DFT results

1. magnesium boron nitride (P4/mmm), biaxial ε$_{∥}$ = +1%, (001) plane: LDA volume 11 Å³ per atom; vs measured: unstrained Mg3BN3 (P63/mmc): volume 12.46 Å³/atom (diffraction)
2. LaSn$_{2}$ (P-3m1): PET-MAD-S 1.6 (machine-learned potential) (remark: doubtful: it relaxed to a cell whose proportions differ from the given one's by over 8%) volume 30 Å³ per atom
3. Zr$_{3}$BN (R-3): SevenNet-l3i5 (machine-learned potential) volume 16 Å³ per atom
4. calcium indate (Fd-3m): LDA volume 14 Å³ per atom
5. PdAg$_{5}$ (Cmmm), biaxial ε$_{∥}$ = +1.6%, (100) plane: PBEsol volume 16 Å³ per atom
6. V3W2 (R-3m): r²SCAN+SOC volume 14 Å³ per atom
7. tin dioxide (I-42d): PET-OMAD-S (machine-learned potential) volume 22 Å³ per atom; vs measured: SnO2 (P42/mnm): volume 11.92 Å³/atom (diffraction)
8. Cs$_{2}$GeF$_{4}$Br$_{2}$ (I4/mmm): PBEsol volume 28 Å³ per atom
9. ordered BaMg$_{2}$Se$_{2.5}$S$_{0.5}$ (C2): rMS-RPBEl volume 27 Å³ per atom
10. TiRuO$_{3}$ (R-3): HSE06 volume 10 Å³ per atom
11. BaAl2O4 (P6322), +0.75% uniaxial strain along [1-100]: PBEsol volume 15 Å³ per atom; vs measured: unstrained BaAl2O4 (P6322): volume 14.88 Å³/atom (diffraction)
12. SnPt$_{3}$S$_{4}$Se$_{2}$Te$_{2}$ (P1): r²SCAN+D3(BJ) volume 22 Å³ per atom